orthorhombic SnSi₃O₈ (space group Fmm2)
functional: DFT (r2SCAN)
V/N: 19.9 Å^3/atom

monoclinic tantalum vanadium oxide TaVO₅ (space group P2/m)
functional: DFT-PBEsol
remark: doubtful
directionally averaged hole effective mass (harmonic mean): 1.649 m_e

tetragonal As₂O₂BrI (space group P4mm)
functional: PBE+D3
remark: doubtful
directionally averaged hole effective mass (harmonic mean): 0.443 m_e

FeCo3 (space group Cmmm)
functional: WC
DOS within ~0.2 eV of EF: 1.010 states/eV per atom
average vF: 2.936 10⁵ m/s
spin polarization P close to the Fermi level: -64.17 %
maximum local spin moment: 2.505 μB

tetragonal lead ruthenium niobium oxide Pb₂RuNbO₆ (space group P4/mcc)
functional: DFT-PBE
crystal density: 8.941 g/cm3
⟨dNN⟩: 2.142 Å
length of lattice vector a: 5.675 Å
lattice constant c: 8.125 Å

Hf4Al3C6 (space group P63/mmc)
functional: DFT-PBEsol
E_form: -0.70 eV atom⁻¹

platinum selenide PtSe₂, 2D sheet, using the PtS₂ cell parameters
functional: HSE06@PBE
calculated minimum vertical band gap: 1.962 eV

perovskite CsCdF₃
functional: hybrid DFT (HSE06)
calculated minimum vertical band gap: 6.342 eV

Ga2NP (space group R3m)
functional: DFT-PBE
V/N: 16.2 Å^3/atom

MgO (space group Fm-3m)
functional: DFT-PBE
calculated band gap: 4.76 eV
measured: band gap 7.5 eV (rocksalt, direct)

tetragonal Mo₂SiN (space group P4/mmm)
functional: DFT-PBEsol
DOS within ~0.2 eV of EF: 0.898 states/eV per atom
average vF: 3.481 10⁵ m/s

NaGe5 (space group P-421m), +2% uniaxial strain along [110]
functional: DFT (r2SCAN)
remark: doubtful
ΔE vs. the undeformed cell: 3.342 meV/atom

monoclinic niobium tantalum nitride Nb₄TaN₅ (space group C2/m)
functional: PET-OMat-S (machine-learned potential)
E_form: -0.94 eV atom⁻¹

Ru2PdNi2Si10 (space group R3m)
functional: PET-OMat-S (machine-learned potential)
V/N: 14.7 Å^3/atom

TiTaC2 (space group P4/mmm)
functional: DFT (r2SCAN)
V/N: 10.7 Å^3/atom

tetragonal silver lithium zinc sulfide AgLiZnS₂ (space group I4̄m2), using the KLiZnS₂ cell parameters
functional: DFT-PBEsol
⟨dNN⟩: 2.598 Å
mean Ag-site bond distance (CN = 8): 3.323 Å

monoclinic Pt₆STe₅ (space group Cm), applied [100]–[010] shear of +3.6%
functional: DFT-PBE
calculated band gap: 0.00 eV

γ-Si₃N₄
functional: DFT-PBEsol
me*: 0.38 m_e
measured: Si3N4 (amorphous): electron mass 0.5 m_e (film, approximate value)

tetragonal In₂PAs (space group P4̄m2)
functional: DFT-PBEsol
B0: 59 GPa

cubic copper nickel oxide CuNi₂O₄ (space group Fd3̄m), (001) in-plane biaxial strain of +0.8%
functional: MACE-MPA-0 (machine-learned potential)
V/N: 10.1 Å^3/atom

hcp Mg, (101̄0) in-plane biaxial strain of +3%
functional: PET-OMAD-S (machine-learned potential)
remark: without LO-TO splitting
highest optical phonon frequency at Γ: 236 1/cm
measured: unstrained Mg (hcp, P63/mmc): highest zone-centre phonon 7.23 THz, or 241 cm⁻¹ (290 K, Γ3+ mode, from force-constant fit to measured phonon data)

antifluorite Rb₂Te
functional: DFT-PBE
crystal density: 3.112 g/cm3
⟨dNN⟩: 3.726 Å
length of lattice vector a: 8.605 Å
mean Rb-site bond distance (CN = 4): 3.726 Å
measured: a = 8.49 Å (powder); Rb2Te (phase not stated): density 3.62 g/cm³ (pycnometric)

monoclinic Bi₄SeTe₅ (space group Cm), at a pressure of 4 GPa
functional: rev-vdW-DF2
V/N: 29.9 Å^3/atom

CuPbO2 (space group P4mm), at 3 GPa
functional: DFT-PBEsol
length of lattice vector a: 3.868 Å
crystal density: 9.269 g/cm3
⟨dNN⟩: 2.059 Å
mean Cu-site bond distance (CN = 4): 1.942 Å